DFT results

| crystal | symmetry | case | theory | remark | highest phonon wavenumber at q = 0 (without LO–TO splitting) [cm^-1] | experimental value |
|---|---|---|---|---|---|---|
| TiVCSi | Pmm2 | - | PET-MAD-S 1.6 (machine-learned potential) | without LO-TO splitting | 732 | - |
| AgBa₂O₂Cl | R3̄m, #166 | - | PBEsol | without LO-TO splitting | 548 | - |
| ordered Cd₀.₈Mg₀.₂Se₀.₂Te₀.₈ | I4̄m2, #119 | - | SOGGA | without LO-TO splitting | 276 | - |
| SnPbSeTe | Pmn21 | - | r2SCAN+rVV10 | without LO-TO splitting | 179 | - |
| BiTe₂ | C2/m, #12 | - | LDA | without LO-TO splitting | 137 | - |
| Ti2NbGeSi5 | C2 | - | PET-MAD-S 1.6 (machine-learned potential) | without LO-TO splitting | 374 | - |
| ScPS₂Se₂ | C2, #5 | - | r2SCAN+D3(BJ) | without LO-TO splitting | 571 | - |
| Au₅Y | F4̄3m, #216 | - | r2SCAN | without LO-TO splitting | 227 | - |
| TaNiCu2 | P4/mmm | - | HSE06 | without LO-TO splitting | 251 | - |
| VZrHf₂N₂ | Pm, #6 | - | SevenNet-l3i5 (machine-learned potential) | without LO-TO splitting | 581 | - |
| HgAg₂GeS₄ | I4̄2m, #121 | under biaxial strain of -3% in the (001) plane, other dimensions fixed | PBEsol | without LO-TO splitting | 400 | - |
| ordered Sn₀.₅Ge₀.₅ | P3m1, #156 | at 4.5 GPa | HSE12s | without LO-TO splitting | 267 | - |
| AlB₃P₄ | R3m, #160 | - | PBEsol | without LO-TO splitting | 769 | - |
| ZnLiCsO₂ | P3m1, #156 | - | PBEsol | without LO-TO splitting | 542 | - |
| ordered Si₀.₅Ge₀.₅ | R3̄m, #166 | - | PET-OMat-S (machine-learned potential) | without LO-TO splitting | 473 | Si0.5Ge0.5 (diamond-type random alloy, Fd-3m): highest zone-centre phonon 490 cm⁻¹ (film, 300 K, Raman scattering) |
| AgAuNi₂ | Fm3̄m, #225 | - | AM05 | without LO-TO splitting | 220 | - |
| ZnV2O6 | Amm2 | - | r2SCAN | without LO-TO splitting | 1078 | ZnV2O6 (C2/m): highest zone-centre phonon 914 cm⁻¹ (powder, Raman) |
| Ta4AlW5 | P4/mmm | - | SevenNet-0 (machine-learned potential) | without LO-TO splitting | 315 | - |
| CrTa₃ | P4/mmm, #123 | - | HISS | without LO-TO splitting | 290 | - |
| TiGe | Imm2, #44 | constrained to the SnGe lattice | r2SCAN | without LO-TO splitting | 327 | - |
| fluorite-type PtSn2 | Fm-3m | +2% biaxial strain in the (111) plane | optB86b-vdW | without LO-TO splitting | 139 | - |
| NaLiSrBr4 | Cm | at 1 GPa | HSE06 | without LO-TO splitting | 305 | - |
| Zn₄BeS₃Te₂ | R3m, #160 | -1% isotropic strain within the (101̄0) plane | PBEsol | without LO-TO splitting | 511 | - |
| silicon-III | - | at 8 GPa | GFN1-xTB (tight binding) | without LO-TO splitting | 476 | Si (diamond cubic, Fd-3m) at ambient pressure: highest zone-centre phonon 520 cm⁻¹ (single crystal, micro-Raman) |
| cubic scandium mononitride | - | +1.5% strain applied along the [111] axis | SOGGA | without LO-TO splitting | 309 | ScN (Fm-3m): highest zone-centre phonon 340.7 cm⁻¹ (film, spectroscopic ellipsometry) |
| Ga₂Pd₂LaBa | P3̄m1, #164 | - | PET-MAD-S 1.6 (machine-learned potential) | without LO-TO splitting | 171 | - |
| ordered Sn₀.₃₇₅Ge₀.₂₅Si₀.₃₇₅ | P3m1, #156 | - | PET-OMat-S (machine-learned potential) | without LO-TO splitting | 354 | - |
| CGeSi₄ | P3m1, #156 | - | HSE06 | without LO-TO splitting | 769 | - |
| Mg₃Ba₂Ge | R3̄m, #166 | - | HSE06 | without LO-TO splitting | 268 | - |
| AlGa₂P₂As | Imm2, #44 | under biaxial strain of +3% in the (010) plane, other dimensions fixed | PBEsol | without LO-TO splitting | 400 | - |
| CdHOBr | P6₃mc, #186 | - | r2SCAN | without LO-TO splitting | 3713 | - |
| AlTa₂ZrC₂ | P6₃mc, #186 | - | MACE-MPA-0 (machine-learned potential) | without LO-TO splitting | 601 | - |